{"formula": "In2Sr3", "sg": "I4/mmm, tetragonal", "xc": "r2SCAN, from the optical spectrum", "free-carrier plasma energy [eV]": 4.13}
{"formula": "ZrSrN2", "sg": "R-3m, rhombohedral", "xc": "r2SCAN meta-GGA", "D_calc [g/cm³]": 5.89, "decomposition energy ΔEd (compound minus competing phases) [meV/atom]": -85, "atomization energy per atom [eV/atom]": 5.83}
{"formula": "NaCa4B3O9", "sg": "P1, triclinic", "xc": "r2SCAN meta-GGA", "ε_inf": 2.89, "lowest optical phonon frequency [1/cm]": 104, "maximum phonon frequency ω_max at Γ (with NAC) [1/cm]": 1391, "dielectric factor 1/ε∞ − 1/ε0 in the Fröhlich coupling": 0.241}
{"formula": "SnFeRu2", "sg": "Fm-3m, cubic", "xc": "r2SCAN meta-GGA", "magnetization M [μ_B/atom]": 1.09, "expt.": "saturation moment per atom 0.825 μB (Heusler, 77 K, in a field of 7 kOe)"}
{"formula": "Lu3BO12C3", "sg": "R32, rhombohedral", "xc": "r2SCAN meta-GGA", "D_calc [g/cm³]": 5.09, "atomization energy per atom [eV/atom]": 6.62}
{"formula": "In5CoLu", "sg": "P4/mmm, tetragonal", "xc": "r2SCAN meta-GGA", "magnetization M [μ_B/atom]": 0.00}
{"formula": "AuMgHo", "sg": "P-62m, hexagonal", "xc": "r2SCAN meta-GGA", "E_form [eV/atom]": -0.75}
{"formula": "NaBF4", "sg": "I4_1/a, tetragonal", "case": "temperature: 300", "xc": "Boltzmann equation in PET-MAD, on a structure that the potential relaxed and DFT didn't", "orientationally averaged κph at T = 300 K from the BTE with MLIP force constants [W/(m·K)]": 0.96, "κL along the highest-κL direction (BTE, MLIP, 300 K) [W/(m·K)]": 1.07, "lattice thermal conductivity along the least conductive direction at 300 K (BTE, machine-learned potential) [W/(m·K)]": 0.75, "lattice thermal conductivity anisotropy ratio κ_max/κ_min at 300 K (BTE, machine-learned potential)": 1.43, "average isotopically pure lattice thermal conductivity at 300 K (BTE, machine-learning potential) [W/(m·K)]": 1.00, "avg. phonon linewidth/frequency (300 K, BTE, ML potential) [%]": 7.5, "expt.": "NaBF4 (Cmcm): thermal conductivity 1 W/(m K) (polycrystal, 295 K, laser flash)"}